At the r²SCAN level, Ir6ZnAl5 in Cmmm shows a lattice constant a of 4.233 Å, a lattice constant b of 12.71 Å, a lattice constant c of 5.990 Å, a density of 13.96 g/cm³ and a mean distance to the nearest neighbour of 2.579 Å.
According to r2SCAN+rVV10, mercury(II) cyanamide in P2_1/c has a lattice constant a of 5.472 Å, a lattice constant b of 7.032 Å, a lattice constant c of 6.705 Å, a density of 6.632 g/cm³, a mean distance to the nearest neighbour of 1.442 Å and a β of the conventional cell of 110.9 °. Experimentally, HgCN2 (P21/c) has a = 5.552 Å (diffraction by Liu et al., on the paper's own axes).
According to r2SCAN+rVV10, AlBNP in C2/m has a lattice constant a of 12.46 Å, a lattice constant b of 3.215 Å, a lattice constant c of 5.579 Å, a density of 2.707 g/cm³, a mean distance to the nearest neighbour of 1.669 Å and a β of the conventional cell of 114.7 °.
According to r²SCAN, CdIn2GeAs4 in I-42m has a lattice constant a of 6.049 Å, a lattice constant c of 11.76 Å, a density of 5.513 g/cm³ and a mean distance to the nearest neighbour of 2.523 Å.
At the r²SCAN level, Ru3PtAl4 in R-3m shows a lattice constant a of 4.228 Å, a lattice constant c of 20.74 Å, a density of 9.407 g/cm³, a mean distance to the nearest neighbour of 2.554 Å, a shortest distance from Ru to its first shell of neighbours of 2.528 Å and a longest distance from Ru to its first shell of neighbours of 3.023 Å.
At the r²SCAN level, ordered Zn1.5Cd0.5GaNO2 in P1 (under uniaxial strain of +0.75% in the [100] direction) shows a lattice constant a of 5.361 Å, a lattice constant b of 5.627 Å, a lattice constant c of 5.681 Å, a density of 6.005 g/cm³, a mean distance to the nearest neighbour of 1.944 Å and a shortest distance from N to its first shell of neighbours of 1.882 Å.
According to r²SCAN, YAu in Cmcm has a lattice constant a of 3.741 Å, a lattice constant b of 10.97 Å, a lattice constant c of 4.637 Å, a density of 9.976 g/cm³ and a mean distance to the nearest neighbour of 3.009 Å.
At the r²SCAN level, MnCr2GeSe6 in R3 shows a lattice constant a of 6.476 Å, a lattice constant c of 17.32 Å, a density of 5.585 g/cm³ and a mean distance to the nearest neighbour of 2.533 Å.
At the r²SCAN level, FeNi9Zn2 in P4/mmm (external pressure of 7.5 GPa) shows a lattice constant a of 3.488 Å, a lattice constant c of 10.44 Å, a density of 9.343 g/cm³, a mean distance to the nearest neighbour of 2.453 Å, a shortest distance from Zn to its first shell of neighbours of 2.465 Å and a longest distance from Zn to its first shell of neighbours of 2.486 Å.
According to r2SCAN+rVV10, SiBi4Te7 in P-3m1 has a lattice constant a of 4.341 Å, a lattice constant c of 24.44 Å, a density of 7.314 g/cm³, a mean distance to the nearest neighbour of 3.047 Å, a shortest distance from Bi to its first shell of neighbours of 3.055 Å and a longest distance from Bi to its first shell of neighbours of 3.272 Å.
According to HSE, In3AsS3 in Cm (-1.5% biaxial strain in the (010) plane) has a lattice constant a of 13.61 Å, a lattice constant b of 4.105 Å, a lattice constant c of 7.051 Å, a density of 4.417 g/cm³, a mean distance to the nearest neighbour of 2.462 Å and a shortest distance from As to its first shell of neighbours of 2.581 Å.
According to HSE, NaZn4As3 in R-3m has a lattice constant a of 4.160 Å, a lattice constant c of 32.95 Å, a density of 5.138 g/cm³, a mean distance to the nearest neighbour of 2.557 Å, a shortest distance from Zn to its first shell of neighbours of 2.453 Å and a longest distance from Zn to its first shell of neighbours of 2.631 Å. As measured, it has a = 4.169, c = 32.86 Å (200 K, diffraction).
At the rev-vdW-DF2 level, GeSb2S4 in R3m (+1.6% isotropic strain within the (0001) plane) shows a lattice constant a of 3.924 Å, a lattice constant c of 37.06 Å, a density of 4.478 g/cm³, a mean distance to the nearest neighbour of 2.675 Å, a shortest distance from S to its first shell of neighbours of 2.546 Å and a longest distance from S to its first shell of neighbours of 2.929 Å.
According to r²SCAN, Sr2Rh2Ni in Immm has a lattice constant a of 4.404 Å, a lattice constant b of 5.156 Å, a lattice constant c of 9.524 Å, a density of 6.754 g/cm³ and a mean distance to the nearest neighbour of 2.792 Å.
According to r²SCAN, ZrNi3Ge2Si2 in Pm has a lattice constant a of 5.062 Å, a lattice constant b of 3.779 Å, a lattice constant c of 6.116 Å, a density of 6.801 g/cm³, a mean distance to the nearest neighbour of 2.359 Å and a β of the conventional cell of 102.1 °.
At the HSE level, ordered Cd0.375Zn0.625S0.75Te0.25 in P3m1 (+1.6% isotropic strain within the (0001) plane) shows a lattice constant a of 4.153 Å, a lattice constant c of 26.47 Å, a density of 4.669 g/cm³, a mean distance to the nearest neighbour of 2.443 Å, a shortest distance from Te to its first shell of neighbours of 2.602 Å and a longest distance from Te to its first shell of neighbours of 2.823 Å.
At the GGA-PBEsol level, anti-CdCl2-type cesium oxide (+1.5% isotropic strain within the (0001) plane) shows a lattice constant a of 4.187 Å, a density of 4.532 g/cm³, a mean distance to the nearest neighbour of 2.837 Å, a shortest distance from O to its first shell of neighbours of 2.837 Å and a longest distance from O to its first shell of neighbours of 2.837 Å. Experimentally, unstrained Cs2O (anti-CdCl2 type, R-3m) has a = 4.256, c = 18.99 Å (single crystal, single-crystal X-ray diffraction). Experimentally, unstrained Cs2O (hexagonal, R-3m) has a density of 4.65 g/cm³ (298 K).
At the GGA-PBEsol level, Co8Pt in I4/mmm shows a lattice constant a of 7.484 Å, a lattice constant c of 3.526 Å, a density of 11.21 g/cm³, a mean distance to the nearest neighbour of 2.414 Å, a shortest distance from Pt to its first shell of neighbours of 2.541 Å and a longest distance from Pt to its first shell of neighbours of 2.545 Å.
According to HSE, chalcopyrite silver indium sulfide (under uniaxial strain of -1.5% in the [110] direction) has a lattice constant a of 5.864 Å, a lattice constant c of 11.48 Å, a density of 4.826 g/cm³, a mean distance to the nearest neighbour of 2.497 Å, a shortest distance from S to its first shell of neighbours of 2.473 Å and a longest distance from S to its first shell of neighbours of 2.572 Å. Experimentally, unstrained AgInS2 (chalcopyrite, I-42d) has a = 5.82, c = 11.17 Å (298 K) and a density of 5 g/cm³ (low-temperature form).
At the HSE level, Pb5STe2Se2 in Imm2 shows a lattice constant a of 4.424 Å, a lattice constant b of 6.301 Å, a lattice constant c of 22.17 Å, a density of 7.961 g/cm³, a mean distance to the nearest neighbour of 3.065 Å and a shortest distance from Pb to its first shell of neighbours of 3.003 Å.
At the r²SCAN level, ScSi2 in Cmcm shows a lattice constant a of 3.741 Å, a lattice constant b of 14.76 Å, a lattice constant c of 3.670 Å, a density of 3.314 g/cm³, a mean distance to the nearest neighbour of 2.571 Å and a shortest distance from Sc to another atom of 2.734 Å.
At the HSE level, CuAu-ordered CuInS2 in P-4m2 (-1.6% biaxial strain in the (001) plane) shows a lattice constant a of 3.881 Å, a lattice constant c of 5.633 Å, a density of 4.745 g/cm³, a mean distance to the nearest neighbour of 2.365 Å, a shortest distance from S to its first shell of neighbours of 2.331 Å and a longest distance from S to its first shell of neighbours of 2.469 Å. Experiment gives unstrained CuInS2 (chalcopyrite, I-42d) a density of 4.75 g/cm³. Experiment gives unstrained CuInS2 (P-4m2) a = 3.932, c = 5.498 Å (single crystal, single-crystal X-ray diffraction).
At the HSE06+D3 level, C6Al2Cl10N2S4 in P-1 (external pressure of 1.5 GPa) shows a lattice constant a of 6.801 Å, a lattice constant b of 7.066 Å, a lattice constant c of 11.28 Å, a density of 2.147 g/cm³, a mean distance to the nearest neighbour of 1.753 Å and a shortest distance from Cl to its first shell of neighbours of 1.675 Å. In experiments on C6Al2Cl10N2S4 (P-1), a = 7.202, b = 7.229, c = 11.284 Å (293 K, X-ray diffraction, on the paper's own axes).
At the r²SCAN level, K4CuAgSbBi in Cm (+1.5% uniaxial strain along [001]) shows a lattice constant a of 8.117 Å, a lattice constant b of 10.60 Å, a lattice constant c of 6.392 Å, a density of 3.980 g/cm³, a mean distance to the nearest neighbour of 3.070 Å and a shortest distance from Ag to its first shell of neighbours of 2.689 Å.
At the GGA-PBEsol level, Hf2CrMn in Fm-3m (-3% uniaxial strain along [111]) shows a lattice constant a of 6.317 Å, a density of 12.24 g/cm³, a mean distance to the nearest neighbour of 2.659 Å, a shortest distance from Cr to its first shell of neighbours of 2.666 Å, a longest distance from Cr to its first shell of neighbours of 2.758 Å and a mean transverse strain of 1.041 %.
According to GGA-PBEsol, orthorhombic MnCoSi in Pnma (+2% isotropic strain within the (001) plane) has a lattice constant a of 5.731 Å, a lattice constant b of 3.687 Å, a lattice constant c of 6.703 Å, a density of 6.658 g/cm³, a mean distance to the nearest neighbour of 2.316 Å and a shortest distance from Si to its first shell of neighbours of 2.233 Å. Experimentally, MnCoSi (orthorhombic Pnma) has a = 5.869, b = 3.687, c = 6.854 Å (300 K, neutron powder diffraction, on the paper's own axes).
At the HSE level, Ge3Sn3Si2 in Cm (+0.5% biaxial strain in the (001) plane) shows a lattice constant a of 8.436 Å, a lattice constant b of 8.445 Å, a lattice constant c of 7.256 Å, a density of 4.968 g/cm³, a mean distance to the nearest neighbour of 2.483 Å and a shortest distance from Si to its first shell of neighbours of 2.381 Å.
According to GGA-PBEsol, Cr3PtAu4 in P2/m (under uniaxial strain of +1.2% in the [100] direction) has a lattice constant a of 5.661 Å, a lattice constant b of 3.898 Å, a lattice constant c of 5.632 Å, a density of 15.22 g/cm³, a mean distance to the nearest neighbour of 2.770 Å and a shortest distance from Pt to its first shell of neighbours of 2.797 Å.
At the r2SCAN+rVV10 level, Al3B5N6Sb2 in Pm shows a lattice constant a of 5.022 Å, a lattice constant b of 6.200 Å, a lattice constant c of 6.755 Å, a density of 3.652 g/cm³, a mean distance to the nearest neighbour of 1.579 Å and a β of the conventional cell of 90.98 °.
According to GGA-PBEsol, MnAu5 in Amm2 (remark: not the ground state) has a lattice constant a of 4.706 Å, a lattice constant b of 2.919 Å, a lattice constant c of 14.54 Å, a density of 17.29 g/cm³ and a mean distance to the nearest neighbour of 2.788 Å.
According to r²SCAN, Y3NiAg2 in P4/mmm has a lattice constant a of 3.487 Å, a lattice constant c of 10.95 Å, a density of 6.748 g/cm³ and a mean distance to the nearest neighbour of 3.033 Å.
According to r2SCAN+rVV10, Hf4NbS8Te2 in P3m1 (under uniaxial strain of +2% in the [11-20] direction) has a lattice constant a of 3.645 Å, a lattice constant c of 30.42 Å, a density of 6.183 g/cm³, a mean distance to the nearest neighbour of 2.569 Å, a shortest distance from Te to its first shell of neighbours of 2.819 Å and a longest distance from Te to its first shell of neighbours of 2.874 Å.